Simulation summary

Q: What does rev-vdW-DF2 give for Pb2CuCdO4 [P4/mmm]?
A: The calculated band gap is 0.00 eV.

Q: What does SCAN give for Zr [Ibam]?
A: The calculated band gap is 0.00 eV.
In the lab, Zr (P63/mmc) shows a band gap of 0 eV (a metal, no gap).

Task: estimate the r2SCAN meta-GGA result for Mg2HfTiO6 [P4/mmm].
Answer: calculated band gap 1.50 eV

Task: estimate the GW (G₀W₀@PBEsol) result for GaAl3N4 [Pmm2].
Answer: calculated band gap 4.54 eV
Experimentally, GaAl3N4 (alloy, P63mc) has a band gap of 5.2 eV (film, doped, 295 K, photoluminescence).

Task: estimate the HSE06@PBE result for lead magnesium selenide (PbMgSe₂) [Cm].
Answer: calculated band gap 1.03 eV

Q: What does PBE+D3(BJ) give for InSb₃Se₃Te₃ [R3m]?
A: The calculated band gap is 0.00 eV.

Task: estimate the HSE06@PBE result for ordered KTa₀.₅Nb₀.₅O₃ [P4/mmm].
Answer: calculated band gap 3.50 eV
Experiment gives KTa0.5Nb0.5O3 (alloy) a band gap of 3.6 eV.

Task: estimate the r2SCAN meta-GGA result for hexagonal NiTe (biaxially strained by +0.5% in the (0001) plane).
Answer: calculated band gap 0.00 eV

Q: What does PBE0 give for barium tin titanium oxide (Ba₃SnTi₂O₉) [Cmmm]?
A: The calculated band gap is 4.55 eV.

Task: estimate the GGA-PBE result for cubic perovskite RuBaO₃ [Pm3̄m] (uniaxial [111] strain of -1%).
Answer: calculated band gap 0.00 eV

Task: estimate the PBE0@PBE result for Li2TaNbS6 [R3].
Answer: calculated band gap 2.36 eV

Task: estimate the HSE06+D3(BJ)-ATM result for scandium gallium aluminum nitride (ScGa₂Al₃N₆) [Cm].
Answer: calculated band gap 4.33 eV

Q: What does GW (G₀W₀@PBE) give for stishovite (SiO2) [P42/mnm]?
A: The calculated band gap is 8.37 eV.
Measurements on it find an optical gap of 8.75 eV (single crystal, 290 K, optical absorption threshold).

Task: estimate the GGA-PBEsol result for TiNbAl₆ intermetallic [Cmmm] (uniaxial [100] strain of -1%).
Answer: calculated band gap 0.00 eV

Q: What does GGA-PBEsol give for molybdenum niobium sulfide (Mo₃NbS₈) [P6̄m2]?
A: The calculated band gap is 0.00 eV.

Task: estimate the SCAN result for ordered CdS₀.₅Se₀.₅ [C2].
Answer: calculated band gap 1.14 eV

Q: What does GGA-PBEsol give for AuScAg₂ intermetallic [Fm3̄m]?
A: The calculated band gap is 0.00 eV.

Task: estimate the r²SCAN+D3(BJ) result for magnesium zinc chloride (Mg₂ZnCl₆) [C2/m] (+2% biaxial strain in (001), no Poisson relaxation).
Answer: calculated band gap 5.20 eV

Task: estimate the HSE06@PBE result for a sheet of InSb3Te6.
Answer: calculated band gap 0.55 eV

Task: estimate the HSEsol result for Be₃Cd₃SSe₅ [P3m1].
Answer: calculated band gap 1.75 eV

Task: estimate the HSE06@PBE result for rock-salt SrO [Fm-3m] (-1% uniaxial strain along [001]).
Answer: calculated band gap 4.96 eV
Experimentally, unstrained SrO (Fm-3m) has a band gap of 5.8 eV.

Q: What does GGA-PBE give for PdAu3Cu [P3m1]?
A: The calculated band gap is 0.00 eV.

Task: estimate the HSE06 hybrid DFT result for tetragonal TiPbO₃ [P4mm] (biaxially strained by +1.2% in the (100) plane).
Answer: calculated band gap 2.91 eV

Q: What does GGA-PBEsol give for WHfCSi [R3m] (biaxially strained by -1.6% in the (0001) plane)?
A: The calculated band gap is 0.00 eV.